compound; symmetry; system; functional; result; measured
YPb2TaO6; P4/mmm; at 12 GPa; PBE; "lattice parameter a 4.115 Å; lattice parameter c 8.225 Å; crystal density 9.300 g cm⁻³; mean nearest-neighbour (NN) spacing 2.159 Å"; -
BiSbSeTe2; -; sheet; PBE; "lattice parameter a 4.277 Å; mean nearest-neighbour (NN) spacing 3.033 Å; thickness excluding van der Waals radii 7.190 Å"; -
HfZrTi2O8; Pm; -; PBEsol; "lattice parameter a 6.226 Å; cell length b 3.889 Å; lattice parameter c 9.258 Å; crystal density 3.655 g cm⁻³; mean nearest-neighbour (NN) spacing 1.884 Å; conventional unit-cell parameter β 90.02 deg"; -
orthorhombic PrCrO3; -; -; PBE+U; "lattice parameter a 5.619 Å; cell length b 7.841 Å; lattice parameter c 5.509 Å"; a = 5.476, b = 7.7, c = 5.444 Å (10 K, neutron powder diffraction, on the paper's own axes)
cubic GdBi; Fm-3m; ε_biax = -0.8% in the (111) plane; PBEsol; "lattice parameter a 6.278 Å; crystal density 9.832 g cm⁻³; mean nearest-neighbour (NN) spacing 3.139 Å; minimum distance from Bi to its nearest neighbors 3.139 Å; longest Bi–X distance (X = first-shell neighbor) 3.139 Å; perpendicular strain ε⊥ along the (111) normal 0.848 %"; unstrained GdBi (Fm-3m): a = 6.295 Å
orthorhombic CdSnZn2O4; Imm2; under 7.5 GPa; PBE+D3(BJ); "lattice parameter a 5.575 Å; cell length b 5.589 Å; lattice parameter c 6.801 Å; crystal density 6.675 g cm⁻³; mean nearest-neighbour (NN) spacing 2.067 Å; minimum distance from O to its nearest neighbors 2.017 Å"; -
monoclinic Mg6CdZnO8; P2/m; -; r2SCAN; "lattice parameter a 5.240 Å; cell length b 3.018 Å; lattice parameter c 10.09 Å; crystal density 4.770 g cm⁻³; mean nearest-neighbour (NN) spacing 2.107 Å; conventional unit-cell parameter β 99.83 deg"; -
Sr2ZrTiO6; Amm2; -; PBEsol; "lattice parameter a 7.941 Å; cell length b 5.729 Å; lattice parameter c 5.792 Å; crystal density 5.171 g cm⁻³; mean nearest-neighbour (NN) spacing 2.063 Å; minimum distance from Sr to its nearest neighbors 2.610 Å"; -
bcc Fe; Im-3m; under 4 GPa; PBE; "lattice parameter a 2.817 Å; crystal density 8.293 g cm⁻³; mean nearest-neighbour (NN) spacing 2.440 Å; minimum distance from Fe to its nearest neighbors 2.440 Å; longest Fe–X distance (X = first-shell neighbor) 2.440 Å; volumetric strain -1.913 %"; "Fe (bcc, high-temperature, Im-3m) at ambient pressure: a = 2.932 Å (above 1394 C); Fe (α, Im-3m) at ambient pressure: density = 7.87 g/cm³"
trigonal Bi6TeSe5; P3m1; -; PBE+D3(BJ); "lattice parameter a 4.259 Å; lattice parameter c 22.79 Å; crystal density 8.239 g cm⁻³; mean nearest-neighbour (NN) spacing 2.954 Å; minimum distance from Bi to its nearest neighbors 2.876 Å; longest Bi–X distance (X = first-shell neighbor) 3.407 Å"; -
Nb3WO8; Immm; at 10 GPa; PBEsol; "lattice parameter a 5.582 Å; cell length b 6.896 Å; lattice parameter c 6.915 Å; crystal density 7.368 g cm⁻³; mean nearest-neighbour (NN) spacing 1.971 Å; minimum distance from Nb to its nearest neighbors 1.969 Å"; -
Bi2Te3; R-3m; -; PBE+D3(BJ); "lattice parameter a 4.386 Å; lattice parameter c 30.27 Å; crystal density 7.909 g cm⁻³; mean nearest-neighbour (NN) spacing 3.104 Å"; a = 4.38, c = 30.57 Å, density = 7.815 g/cm³ (tellurobismuthite)
monoclinic CdZn3Se2Te2; Pm; ε_biax = -2.4% in the (001) plane; r2SCAN; "lattice parameter a 5.820 Å; cell length b 4.126 Å; lattice parameter c 8.722 Å; crystal density 5.723 g cm⁻³; mean nearest-neighbour (NN) spacing 2.519 Å; minimum distance from Te to its nearest neighbors 2.593 Å"; -
orthorhombic Al3InP4; Amm2; uniaxially strained by +2.25% along [100]; PBE; "lattice parameter a 4.059 Å; cell length b 7.939 Å; lattice parameter c 11.10 Å; crystal density 2.968 g cm⁻³; mean nearest-neighbour (NN) spacing 2.404 Å; minimum distance from P to its nearest neighbors 2.363 Å"; -
fcc Ti; -; -; PBE; "lattice parameter a 4.109 Å; crystal density 4.584 g cm⁻³; mean nearest-neighbour (NN) spacing 2.905 Å"; "Ti (P63/mmc): density = 4.5 g/cm³ (298 K); Ti (fcc, Fm-3m): a = 4.02 Å (film, nanostructure, nanocrystalline, initial growth stage, ion-beam sputtered)"
Ti5MoIr6; Pm; -; PBEsol; "lattice parameter a 5.408 Å; cell length b 4.432 Å; lattice parameter c 7.420 Å; crystal density 14.03 g cm⁻³; mean nearest-neighbour (NN) spacing 2.605 Å; conventional unit-cell parameter β 97.73 deg"; -